Experimentally, NiS2 (Pa-3) has a volume of 15.33 Å³/atom (diffraction). revPBE+D3 predicts that pyrite-type NiS2 (remark: D3 may have made this false) has a volume per atom of 14.1 A^3/atom. As measured, CsDyCdSe3 (Cmcm) has a volume of 31.00 Å³/atom (153 K, diffraction). DFT-PBE gives CsDyCdSe3 (space group Cmcm) a volume per atom of 32.8 A^3/atom. As measured, La4Cu6MnS10 (P-1) has a volume of 19.36 Å³/atom (diffraction). r2SCAN+D4 predicts that triclinic La4Cu6MnS10 (space group P-1) has a volume per atom of 19.1 A^3/atom. Experiment gives GeO2 (P42/mnm) a volume of 9.20 Å³/atom (diffraction). vdW-DF3-opt2 predicts that argutite (GeO2) has a volume per atom of 9.5 A^3/atom. As measured, BaZnF4 (Cmc21) has a volume of 14.79 Å³/atom (10 K, diffraction). AFQMC gives orthorhombic BaZnF4 (space group Cmc2_1) (structure from r2SCAN relaxation) (remark: in a supercell of 12 atoms, carried to the infinite crystal by the RPA) a volume per atom of 14.8 A^3/atom. In experiments on Li2Pt3B (P4332), the volume is 12.84 Å³/atom (diffraction). rev-vdW-DF2 predicts that Li2Pt3B (space group P4332) has a volume per atom of 13.1 A^3/atom. As measured, InBr3 (C2/m) has a volume of 30.33 Å³/atom (diffraction). DFT-r2SCAN gives monoclinic InBr3 (space group C2/m) a volume per atom of 33.1 A^3/atom. In experiments on Zr2Ni (I4/mcm), the volume is 18.47 Å³/atom (diffraction). PBE0 predicts that CuAl2-type Zr2Ni has a volume per atom of 18.2 A^3/atom. r2SCAN+D4 gives RbCoF3 (space group Pm-3m) a volume per atom of 13.8 A^3/atom. When NaSc(SeO3)2 (Pnma) is measured, the volume is 14.24 Å³/atom (298 K, diffraction). B3LYP gives orthorhombic NaSc(SeO3)2 (space group Pnma) a volume per atom of 15.1 A^3/atom. As measured, SiP2O7 (P21/c) has a volume of 11.01 Å³/atom (diffraction). revPBE gives cubic SiP2O7 (space group Pa-3) a volume per atom of 11.8 A^3/atom. Experimentally, NaMgF3 (Pnma) has a volume of 11.31 Å³/atom (diffraction). vdW-DF-cx gives orthorhombic NaMgF3 (space group Pnma) a volume per atom of 11.6 A^3/atom.